Crystal & Symmetry & System & Method & Remark & Result & observed \\
\hline
RuSrPF & P4/nmm & - & r2SCAN & - & V/N 17 A^3/atom & - \\
Al$_{2}$GaP$_{2}$Sb & Cm & (010) face, d$_{slab}$ = 10.0 Å & r²SCAN+SOC & - & ionisation energy 5.5 eV & - \\
Cu$_{2}$Au$_{3}$Pd$_{3}$ & Immm & - & PBEsol & - & computed E$_{g}$ 0.0 eV & - \\
MnKF$_{3}$ & P2$_{1}$/m & - & HSE06 & not the ground state & largest local magnetic moment (spin contribution) 4.455 Bohr magnetons & MnKF3 (Pnma): ordered moment = 4.8 μB (for Mn, 10 K, neutron powder diffraction) \\
FeLa$_{3}$C$_{3}$ & Cmcm & (010) face, d$_{slab}$ = 10.6 Å & PBEsol & - & work function Φ 2.2 eV & - \\
MgH$_{2}$OCl$_{2}$ & Pnma & (100) face, d$_{slab}$ = 4.4 Å & HSE06 & - & separation of the film's two opposite outermost atomic planes 5.298 Å; smallest interatomic separation 0.960 Å & - \\
TaTi$_{4}$N$_{4}$ & I4/m & (100) face, d$_{slab}$ = 13.3 Å & MACE-MPA-0 (machine-learned potential) & - & surface energy 2.1 J m⁻² & - \\
SnCd$_{4}$Se$_{5}$ & I4/mmm & - & PBEsol & - & D(E) averaged from about 0.2 eV below to about 0.2 eV above E$_{F}$ 0.173 states/eV per atom; G$_{H}$ 29.39 GPa; Hill Young's modulus E$_{H}$ 76.96 GPa; C$_{11}$ 101.8 GPa; C$_{12}$ 59.15 GPa; C$_{13}$ 38.77 GPa & - \\
In$_{2}$Pt & Fm$\bar{3}$m & In-site Sc, on 1 of 16 sublattice sites & r2SCAN & - & D(E) averaged from about 0.4 eV below to about 0.4 eV above E$_{F}$ 0.421 states/eV per atom & - \\
InLi$_{2}$SbSe$_{4}$ & I$\bar{4}$m2 & - & HISS & - & D(E) averaged from about 0.4 eV below to about 0.4 eV above E$_{F}$ 0.055 states/eV per atom & - \\
Ga$_{13}$Si$_{2}$Al$_{5}$B$_{5}$As$_{25}$ & P1 & near configuration & HSE06 & - & computed largest spacing between adjacent energy levels near the Fermi level 1.306 eV; computed ε(lowest unoccupied) − ε(highest occupied) 0.000 eV & - \\
YIr4Ge6 & I-42m & (100) surface, 9.9 Å film & PET-OMat-S (machine-learned potential) & - & surface energy 1.6 J m⁻² & - \\
La2Pt4GeSi3 & P-4m2 & neutral Pt vacancy (site 2 of 3), 30-atom cell & r2SCAN & - & average outward movement of the atoms coordinating the defect site 0.078 Å; maximum atomic displacement in the host lattice 0.197 Å & - \\
HfN & P6$_{3}$/mmc & N-site Cl, on 1 of 16 sublattice sites & r2SCAN & - & lattice parameter a 3.192 Å; c-axis length 10.86 Å; ⟨d⟩ from the doped site to its 6 NNs 2.489 Å; change in average atomic volume 3.046 % & - \\
orthorhombic TlO$_{4}$Cl & Pnma & (001) face, d$_{slab}$ = 11.2 Å & HISS & - & ionisation energy 9.1 eV & - \\
CuGdOSe & P4/nmm & - & r2SCAN & doubtful: it includes the strain energy of another functional's geometry & E$_{form}$ -2.2 eV/atom & - \\